First-principles data

Experimentally, LuCu3Se3 (trigonal, Cu2Gd2/3Se2 type) has a density of 7.33 g/cm³ (X-ray). At the r²SCAN level, LuCu3Se3 (P-31m) shows a volumetric mass density of 7.45 g/cm3, an energy above the convex hull of competing phases of 30 meV/atom and an energy of cohesion of 4.19 eV per atom. At the HSE level, Mg3Zn3N4 (R32) shows a formation enthalpy of -0.33 eV per atom. According to r²SCAN, HgIn6Bi2 (R-3m) has a magnetization M of 0.00 μB/atom. According to r²SCAN, CaBe(CO3)2 (I-42d) has a volumetric mass density of 2.58 g/cm3 and an energy of cohesion of 5.94 eV per atom. At the r²SCAN level, BeNi2F6 (P42/mnm) shows a volumetric mass density of 4.56 g/cm3, an energy above the convex hull of competing phases of 118 meV/atom and an energy of cohesion of 4.60 eV per atom. According to HSE, BiScSe3 (P2/m) has a calculated band gap of 1.39 eV. Experimentally, SrTa2O6 (Pnma) has a band gap of 4.4 eV (powder, diffuse-reflection absorption spectroscopy). According to GGA-PBE, strontium metatantalate (P-3) has a calculated band gap of 4.41 eV. Measurements on BiMnO3 (perovskite) find a density of 8.43 g/cm³ (from unit-cell volume). According to r²SCAN+U, bismuth manganite (R3) has a volumetric mass density of 8.33 g/cm3, an energy above the convex hull of competing phases of 27 meV/atom and a DOS at EF of 0.04 per eV per atom.